Calculated properties

crystal	symmetry	theory	net magnetic moment μ [μB per atom]	observed
Rb₂MgHgF₆	Fm3̄m, #225	PBE0	0.00	-
BaAgP	I41md	DFT (PBEsol)	0.00	-
Ac₆CoIn₂	Immm, #71	DFT (r2SCAN)	0.00	-
Li₃Al₂VO₆	C2/m, #12	r²SCAN+U	0.00	-
SrRh₂B₂	Fddd, #70	DFT (r2SCAN)	0.00	-
Ba₃In₂O₆	I4/mmm, #139	hybrid DFT (HSE06)	0.00	-
KUTaO₆	F4̄3m, #216	DFT (r2SCAN)	0.00	-
Fe₃F₈	P1̄, #2	r²SCAN+U	0.36	-
Cu3SbSe3	R-3	DFT (r2SCAN)	0.00	-
Ti₄PtCd	P4/mmm, #123	DFT (PBE)	0.00	-
SrOsF₈	P4̄2m, #111	DFT (r2SCAN)	0.00	-
Rh6Sn4B	P-6m2	DFT (r2SCAN)	0.00	-
Ni3Te4	Fd-3m	DFT (PBE)	0.00	-
LuNi2As2	I4/mmm	DFT (r2SCAN)	0.00	-
RbFeBeAs₂	Cmme, #67	r²SCAN+rVV10	0.00	-
Co₂TeO₆	P4₂/mnm, #136	r²SCAN+U+rVV10	0.00	-
BaNi2F6	Fm-3m	DFT (r2SCAN)	0.00	-
Pt₂CdZnGa₂	P4/nmm, #129	DFT (r2SCAN)	0.00	-
MnP-type cobalt arsenide	-	DFT (r2SCAN)	0.17	-
LiMg₂InTe₄	I4̄2m, #121	r²SCAN+rVV10	0.00	-
Sr₂MnReO₆ double perovskite	-	DFT (r2SCAN)	0.37	saturation moment per atom = 0.28 μB (double perovskite, 4.2 K, at 5 T)
CaFe₂OS₂	Pmmn, #59	DFT (r2SCAN)	0.00	-
Hg₂Ti₅O₁₂	C2, #5	DFT (PBE)	0.00	-
Fe₃Co₃Si₂	P4̄m2, #115	DFT (r2SCAN)	1.38	Fe1.5Co1.5Si (alloy, Fm-3m): saturation moment per atom = 1.405 μB (1.8 K, SQUID magnetometry)